Calculated properties

| crystal | symmetry | case | method | remark | result | observed |
|---|---|---|---|---|---|---|
| Ag2BiGaS4 | I-42m | cell parameters taken from Ag2InGaS4 | GW (G0W0@r2SCAN) | - | computed smallest direct gap 2.037 eV | - |
| V2Re7 | P-3m1 | biaxial ε∥ = -2.4%, (0001) plane | r2SCAN meta-GGA | - | DOS near EF (about ±0.2 eV) 0.706 states/eV per atom; strain energy 32.92 meV per atom; average of the two in-plane principal stresses (tension taken as positive) -15.77 GPa | - |
| KHS | Pmm2 | - | r2SCAN+D3(BJ) | doubtful | reciprocal of the direction-averaged inverse hole effective mass 0.992 m_0 | - |
| VRh | Pmma | - | DFT (PBEsol) | - | ΔHf -0.35 eV/atom | - |
| La5CSe4 | I4 | - | HSE06 hybrid DFT | - | computed band-gap energy 0.00 eV | - |
| CaPtSe3 | P6_3/mmc | - | HSE06 hybrid DFT | doubtful | computed band-gap energy 0.38 eV | - |
| CoPt4Fe3 | I4/mmm | - | DFT (PBEsol) | not the ground state; doubtful: the cells may be in different spin or electronic states, so their differences needn't come from the stated change | total magnetic moment per atom 1.47 μB per atom | - |
| MgSc2Rh | P4/mmm | - | PET-OMat-S (machine-learned potential) | - | K0 68 GPa | - |
| MnS2 | P-3m1 | (0001) biaxial strain, ε∥ = +3.6%, ε⊥ = 0 | rev-vdW-DF2+SOC | - | total magnetic moment per atom 0.97 μB per atom | - |
| MgHCl | P63/mmc | +2.25% biaxial strain in the (11-20) plane | PET-OMat-S (machine-learned potential) | - | atomic volume 20.5 Å3/atom | - |
| NaMnVF6 | P312 | - | DFT (PBEsol) | - | atomic volume 13.4 Å3/atom | - |
| C9H6CrO3 | P2_1/m | external pressure of 2 GPa | HSE06+D3 | - | atomic volume 9.9 Å3/atom | C9H6CrO3 (P21/m) at ambient pressure: volume 11.10 Å³/atom (100 K, diffraction) |
| Ag3AuCd2O8 | P-1 | - | HSE06 hybrid DFT | - | lattice constant a 5.913 Å; b lattice parameter 5.920 Å; lattice parameter c 6.502 Å; calculated density 8.274 g/cc; ⟨dNN⟩ 2.043 Å | - |
| MnCo2Sn | Fm-3m | +3% uniaxial strain along [110], other dimensions held | DFT (PBEsol) | - | orbital magnetic moment μL of the most magnetic species 0.020 Bohr magnetons; strain energy 10.88 meV per atom; uniaxial stress σ (positive in tension) 8.876 GPa | - |
| NaAlO2 | P6_3/mmc | cell parameters taken from AgAlO2 | MS2 | - | electron effective mass 0.37 m_0 | - |
| Fr2NiH4 | I4/mmm | external pressure of 1.5 GPa | HSE06 hybrid DFT | - | lattice constant a 6.104 Å; lattice parameter c 8.363 Å; calculated density 5.422 g/cc; ⟨dNN⟩ 1.970 Å; smallest first-neighbour distance of francium 3.070 Å; distance from Fr to its farthest first-shell neighbor 3.070 Å | - |